Simulation summary

Within r²SCAN+rVV10, NbSbO4 (Pbcn) is found to have a volume of 13.7 Å³ per atom. In experiments on NbSbO4 (Pna21), the volume is 13.47 Å³/atom (diffraction).
Within r²SCAN+rVV10, the (201) surface plane of Bi$_2$TeSe$_2$ (Pnma, orthorhombic) is found to have a surface energy γ of 0.27 J/m2.
Within DFT (r2SCAN), BaGaBi2 (Cmcm) is found to have a bandwidth of hyperbolic dispersion of 0.30 eV, a chroma in the L*a*b* color space of 8, a L* colour parameter of 67, a redness (a*) of 6, a b* of -5 and a lowest of the three principal plasma energies of 1.35 eV.
Within AMSET without the carriers' screening of phonons (r²SCAN's bands fitted to HSE06's, with spin-orbit coupling), rock-salt BaTe (Fm-3m) is found to have a μ$_p$ at 600 K from AMSET of 8 cm²/Vs, a (S²σ)_max for hole doping (AMSET, T = 600 K) of 5.0 μW/(cm K²), a S (AMSET, p = 10¹⁹ cm⁻³, T = 600 K) of 382 μV/K, a figure of merit zT at 600 K and optimal hole doping, using an assumed value of κ$_l$ of 0.23, an AMSET hole mobility along the second-best axis at 600 K of 8 cm²/Vs and an intrinsic hole–polar-phonon scattering rate at 600 K of 369.1 per ps.
AlInCu$_2$Te$_4$ (I$\bar{4}$, tetragonal) was studied in HSE06+D3, where its volume equals 27.6 Å³ per atom.
Within DFT (r2SCAN), ordered ScSe$_{0.75}$S$_{0.25}$ (R$\bar{3}$m, rhombohedral) is found to have a volume of 19.7 Å³ per atom.
The (131) surface plane of Nb$_5$Hf (Cmmm, orthorhombic) was studied in DFT (r2SCAN), where its vacuum work function equals 4.51 eV.
BeCdSe$_2$ (I$\bar{4}$2d, tetragonal) (temperature: 300, bands: hse06, carriers: holes, doping: 19) was studied in r²SCAN's bands fitted to HSE06's (with spin-orbit coupling), where its HSE06 band gap of the underlying bands, including spin–orbit coupling equals 2.70 eV.
ordered CdTe$_{0.8}$S$_{0.2}$ (I$\bar{4}$, tetragonal) was studied in DFT (r2SCAN), where its formation energy from the elements equals -0.61 eV atom⁻¹.
Gd4Ga2O9 (P21/c) was studied in hybrid DFT (HSE06), where its calculated band-gap energy equals 5.22 eV.
BiLaO$_2$I$_2$ (P4mm, tetragonal) was studied in r²SCAN+D4, where its formation energy from the elements equals -2.08 eV atom⁻¹.
Within r²SCAN+rVV10, Re$_6$Cs$_4$S$_{13}$ (C2/c, monoclinic) is found to have a bulk modulus B of 35 GPa.
Within r²SCANh, LaNa$_3$O$_3$ (Pm$\bar{3}$m, cubic) is found to have a calculated band-gap energy of 2.08 eV.
Within r²SCAN+rVV10, the (10$\bar{1}$0) surface plane of Dy (P6$_3$/mmc, hexagonal) is found to have a vacuum work function of 3.39 eV. In experiments on Dy (A3 (hcp), P63/mmc), the work function is 3.09 eV (thermionic).
ZnCa$_2$Se$_3$ (Cc, monoclinic) was studied in r²SCAN+rVV10, where its ρ equals 4.11 g cm⁻³, its decomposition energy (negative if stable) equals 131 meV per atom and its atomization energy per atom equals 4.07 eV atom⁻¹.
MoYB$_3$ (P2$_1$/m, monoclinic) was studied in r²SCAN with the coupling to phonons, where its electronic heat capacity coefficient calculated with r2SCAN, after any correction for spin-orbit interaction equals 2.71 mJ/(mol K²).